compound  symmetry  case  functional  remark  computed band gap [eV]  experiment
orthorhombic Ti₃SnN  Cmcm  -  HISS+SOC  -  0.00  -
orthorhombic ordered InBr₀.₅Cl₀.₅  Pmmn  (2,2) superlattice  evGW0@r²SCAN  -  1.88  -
hexagonal EuAuAs  P6₃/mmc  -  SOGGA11  -  0.00  band gap = 0 eV (metallic, no gap)
monoclinic B₄SbAsP₂  Pm  (1,1) superlattice  DFT-PBEsol  -  0.20  -
orthorhombic BaLiAs  Cmcm  -  hybrid DFT (HSE06)  -  1.08  -
2H-silver aluminate  -  -  TPSSh  -  2.41  AgAlO2 (Pna21): band gap = 2.8 eV (powder)
trigonal ZrTaSeTe₃  P3m1  -  HSE06+D3(BJ)  -  0.00  -
orthorhombic ordered InSe₀.₅S₀.₅  Pmn2₁  (2,2) superlattice  r²SCANh  -  1.99  -
tetragonal ZnPbBi₂  P4/mmm  -  hybrid DFT (HSE06)  -  0.00  -
orthorhombic Hf₂IrPdSi₂  Pmc2₁  (1,1) superlattice  hybrid DFT (HSE06)  -  0.00  -
orthorhombic ordered Mo₀.₅W₀.₅Cr₅  Pmma  (2,2) superlattice  DFT-PBEsol  -  0.00  -
tetragonal SrCdBiH  P4/nmm  -  M08-SO  -  2.81  -
orthorhombic GdCu₂  Imma  -  hybrid DFT (HSE06)  -  0.00  -
orthorhombic Pd₃Sn  Pmmn  -  optB88-vdW  -  0.00  -
rhombohedral ordered Mg₂Zn₁.₅Cd₁.₅Co  R-3m  (1,1) superlattice  HSE03  -  0.00  -
Y6HfTiO2  P4/mmm  1 + 1 superlattice  DFT (r2SCAN)  -  0.00  -
monoclinic CaLaCu₂Si₂Ge₂  Cm  (2,2) superlattice  hybrid DFT (HSE06)  -  0.00  -
LaCuO3  R-3c  -  hybrid DFT (HSE06)  -  0.00  -
orthorhombic MnCoSi  Pnma  -  hybrid DFT (HSE06)  -  0.00  -
orthorhombic ordered Ag₂In₀.₅Ga₀.₅  Amm2  (1,1) superlattice  hybrid DFT (HSE06)  -  0.00  -
monoclinic LaYTa₂O₈  P2/c  (2,2) superlattice  CAM-B3LYP  doubtful: differences from other cells or methods may come from unequal k-meshes, smearings or other settings  8.85  -
hexagonal PuGaSn  P6/mmm  (1,1) superlattice  DFT-PBEsol  -  0.00  -
orthorhombic Er₂B₃C₂  Cmmm  -  HISS  -  0.00  -
monoclinic ordered Mo₀.₇₅W₀.₂₅Te₀.₅S₀.₅Se  Pm  (2,2) superlattice  HSE06+D3  doubtful: two programs disagree under rev-vdW-DF2  0.88  -